First-principles data

zinc telluride (ZnTe) [P63mc] (pressure: 2 GPa) was studied in evGW0@r2SCAN, where its calculated band gap equals 2.76 eV. In the lab, ZnTe (F-43m) at ambient pressure shows a band gap of 2.39 eV (2 K). Within DFT (LDA), CaTiPt2Ge [I-4m2] is found to have a cell volume per atom of 18.2 Å^3/atom. Within DFT-PBEsol, Ge5HfN8 [R-3m] is found to have an elastic Debye temperature θD of 648.0 K. Within DFT-HSE06, AlCs2Br5 [P4/mmm] is found to have a calculated band gap of 3.81 eV. Within DFT-HSE06, Sr2ZnMoO6 [I4/m] is found to have a cell volume per atom of 12.4 Å^3/atom. In the lab, Sr2ZnMoO6 (I4/m) shows a volume of 12.46 Å³/atom (diffraction). In4GeSb2Se [I-42m] was studied in DFT-PBEsol, where its Hill shear modulus equals 19.86 GPa, its E_VRH equals 51.77 GPa, its elastic stiffness coefficient c11 equals 60.84 GPa, its elastic stiffness coefficient c12 equals 35.90 GPa, its elastic stiffness coefficient c13 equals 34.97 GPa and its elastic stiffness coefficient c33 equals 62.13 GPa. CuYTe2O8 [P-1] was studied in DFT-r2SCAN, where its enthalpy of formation equals -1.52 eV atom⁻¹. Within DFT-HSE06, cubic FeBaO3 (pressure: 1.5 GPa) is found to have a cell volume per atom of 12.1 Å^3/atom. When FeBaO3 (R3m) at ambient pressure is measured, the volume is 13.08 Å³/atom (293 K, diffraction).